Task: estimate the GGA-PBEsol result for AgScSe2 (C2/m) (remark: doubtful: it relaxed to a cell whose proportions differ from the given one's by over 8%).
Answer: computed bandgap energy 0.4 eV

Task: estimate the r²SCAN result for V2CGa (P63/mmc).
Answer: 300 K lattice-scattering resistivity in the basal plane 17.67 micro-ohm cm, phonon resistivity ρ_ph parallel to c at T = 300 K 42.73 micro-ohm cm, λ_e-ph 0.324 and electronic mean free path at T = 300 K 5.733 nm

Q: What does rev-vdW-DF2 give for Al2LuSi2 (P-3m1) ((0001) plane strained biaxially by +1.6%)?
A: The N(E) within ~0.2 eV of E_F is 0.277 states/eV per atom, the strain-induced change in total energy is 3.480 meV per atom and the ⟨σ_∥⟩ (tension positive) is 2.205 GPa.

Q: What does r²SCAN give for AgNiTe (P4/nmm)?
A: The ρ is 8.733 g/cm³, the average nearest-neighbor distance is 2.666 Å, the unit-cell edge length a is 4.263 Å, the c-axis lattice parameter is 6.154 Å and the average distance from the Ag site to its 10 nearest neighbors is 2.928 Å.

Task: estimate the rVV10 result for VTiP (Pmmn).
Answer: N(E) within ~0.2 eV of E_F 0.641 states/eV per atom

Task: estimate the HISS result for TaAlPb2O6 (Pmm2).
Answer: cell volume per atom 12 Å3/atom

Q: What does LDA give for CsCl-type RuAl?
A: The bulk modulus is 232 GPa.
As measured, it has a bulk modulus of 208 GPa (polycrystal, experimental column of Table 8).

Task: estimate the GGA-PBEsol result for Al3ScInN5 (R3m) (+2.4% uniaxial strain parallel to [0001]).
Answer: computed E_g^dir 1.326 eV

Q: What does rVV10+SOC give for CuBrCl (P2_1/m) (remark: doubtful)?
A: The magnetic moment per atom is 0.1 μ_B/atom.

Q: What does LDA give for CsInCdBr6 (P312)?
A: The computed bandgap energy is 2.7 eV.

Q: What does Stillinger-Weber (force field) give for Zn3HgCdSe5 (Imm2)?
A: The lowest zone-centre optic mode frequency (negative when imaginary) is 42.30 cm⁻¹.

Task: estimate the GGA-PBEsol result for Al3GaP3Sb (P3m1) (remark: without LO-TO splitting).
Answer: highest phonon wavenumber at q = 0 (without LO–TO splitting) 434 cm⁻¹

Task: estimate the r²SCAN result for CaAl2C2 (P-3m1).
Answer: unit-cell edge length a 3.461 Å, c-axis lattice parameter 6.256 Å, ρ 3.021 g/cm³, average nearest-neighbor distance 2.182 Å and average distance between Ca and its 12 nearest neighbours 2.868 Å

Task: estimate the r²SCAN result for InO (indium monoxide) (I4/mmm) (at 2 gigapascals).
Answer: change in cell volume -1.959 %

Task: estimate the rigid-ion Morse (force field) result for BaAl2O4 (barium aluminate) (P6_322) (-1.5% uniaxial strain parallel to [0001]).
Answer: cell volume per atom 15 Å3/atom
Experimentally, unstrained BaAl2O4 (P6322) has a volume of 14.88 Å³/atom (diffraction).

Task: estimate the AM05 result for GaNbF6 (Fm-3m).
Answer: lowest zone-centre optic mode frequency (negative when imaginary) 26.67 cm⁻¹

Task: estimate the MACE-MPA-0 (machine-learned potential) result for HfSi6C2Ge5 (R3m).
Answer: heat of formation 0.2 eV atom⁻¹

Task: estimate the HSE result for Ga5Al2As4Sb3 (R3m) (-1.5% biaxial strain in the (10-10) plane).
Answer: computed bandgap energy 0.3 eV

Task: estimate the r²SCAN result for InPO4 (indium phosphate) (I4_1/amd).
Answer: cell volume per atom 11 Å3/atom
In experiments on InPO4 (Cmcm), the volume is 11.75 Å³/atom (diffraction).

Q: What does HSE give for PbHgSeTe (Cm)?
A: The conduction-band effective mass is 0.14 m_0.

Q: What does AM05 give for CaO2 (calcium peroxide) (Cmcm) ((001) plane strained biaxially by +1.5%)?
A: The cell volume per atom is 15 Å3/atom.

Q: What does r²SCAN give for Hf3TiPb2 (Fmm2)?
A: The N(E) within ~0.2 eV of E_F is 0.409 states/eV per atom.

Task: estimate the r2SCAN+SOC result for AlWO4 (Cmmm) (ε = -4.5% along [001], all other strain components zero).
Answer: N(E) within ~0.2 eV of E_F 0.153 states/eV per atom

Task: estimate the HSE12+SOC result for Ru2YGeSi (I4mm) ((001) plane strained biaxially by +1%).
Answer: cell volume per atom 17 Å3/atom

Q: What does mBEEF give for CuReO4 (copper(I) perrhenate) (I-4)?
A: The heat of formation is -1.4 eV atom⁻¹.

Q: What does HSEsol+SOC give for ZnSnAsSb (R3m)?
A: The computed E_g^dir is 0.342 eV.

Task: estimate the EV93 result for Ga2Sb4N3As3 (Pmm2).
Answer: N(E) within ~0.4 eV of E_F 0.257 states/eV per atom

Q: What does LAK give for HfZrRh2As2 (R3m)?
A: The cell volume per atom is 19 Å3/atom.

Q: What does HSE give for FeZr2 (I4/mcm)?
A: The computed bandgap energy is 0.0 eV.
In the lab, it shows a band gap of 0 eV (a metal, no gap).

Q: What does SOGGA give for Cd2Zn2SeTe3 (Cm) (remark: doubtful: it includes the strain energy of another functional's geometry)?
A: The heat of formation is -0.4 eV atom⁻¹.

Task: estimate the PBEsol+DMFT result for Ti2HfScO4 (P2/m) (same cell size and shape as ScHfTi2N4).
Answer: highest long-lived on-site d-electron moment in the paramagnetic (PM) phase 0.449 μB, largest instantaneous d-shell magnetic moment 1.607 μB and QP mass enhancement 1.418

Task: estimate the GGA-PBEsol result for AlAcSrO4 (I4mm).
Answer: static ε_r 19